Computed values

Within hybrid DFT (HSE06), a H-for-O substitution (H_O) (site 3 of 4) in calcium monoaluminate (CaAl2O4) in No. 11 (on 1 of 16 sublattice sites) is found to have a unit-cell parameter a of 5.555 Å, a cell parameter along the b axis of 3.764 Å, a lattice parameter c of 7.156 Å, an average nearest-neighbor distance at the 2-coordinate dopant site of 1.885 Å and a lattice volume change on a per-atom basis of 1.439 %.
SnGe3Se3Te in Cm was studied in DFT (PBEsol), where its unit-cell parameter a equals 7.012 Å, its cell parameter along the b axis equals 4.045 Å, its lattice parameter c equals 13.77 Å, its density equals 6.053 g/cm³, its average nearest-neighbor distance equals 2.757 Å and its mean Sn–neighbor distance (3 nearest neighbors) equals 2.832 Å.
A P-for-S substitution (P_S) (site 2 of 2) in S4SeSr5 in No. 12 (on 1 of 12 sublattice sites) was studied in hybrid DFT (HSE06), where its unit-cell parameter a equals 14.33 Å, its cell parameter along the b axis equals 4.324 Å, its lattice parameter c equals 10.49 Å, its average nearest-neighbor distance at the 6-coordinate dopant site equals 3.084 Å and its lattice volume change on a per-atom basis equals 0.736 %.
Within DFT (r2SCAN), a Sb-for-Bi substitution (Sb_Bi) in BaBi2Mn2 in No. 139 (on 1 of 10 sublattice sites) (remark: not the ground state) is found to have a unit-cell parameter a of 4.586 Å, a lattice parameter c of 14.45 Å, an average nearest-neighbor distance at the 4-coordinate dopant site of 2.804 Å and a lattice volume change on a per-atom basis of -0.614 %.
In experiments on Ba2CuF6 (Cmce), a = 15.792, b = 5.915, c = 5.814 Å (diffraction, on the paper's own axes). Within hybrid DFT (HSE06), Ba2CuF6 in No. 64 is found to have a unit-cell parameter a of 15.93 Å, a cell parameter along the b axis of 5.844 Å, a lattice parameter c of 5.983 Å, a density of 5.393 g/cm³, an average nearest-neighbor distance of 2.218 Å and a mean Cu–neighbor distance (4 nearest neighbors) of 1.913 Å.
Cd2PbTe3 in No. 31 was studied in DFT (r2SCAN), where its unit-cell parameter a equals 4.602 Å, its cell parameter along the b axis equals 15.93 Å and its lattice parameter c equals 6.291 Å.
Within DFT (PBEsol), CdHgTe2 in No. 62 is found to have a unit-cell parameter a of 11.62 Å, a cell parameter along the b axis of 4.602 Å, a lattice parameter c of 12.03 Å, a density of 5.870 g/cm³, an average nearest-neighbor distance of 2.753 Å and a minimum distance between any two atoms of 2.748 Å.
Within DFT (r2SCAN), a Ba-for-K substitution (Ba_K) (site 1 of 2) in Cl6K2ScTl in No. 146 (on 1 of 8 sublattice sites) is found to have a unit-cell parameter a of 7.543 Å, a lattice parameter c of 19.42 Å, an average nearest-neighbor distance at the 6-coordinate dopant site of 3.094 Å and a lattice volume change on a per-atom basis of 0.859 %.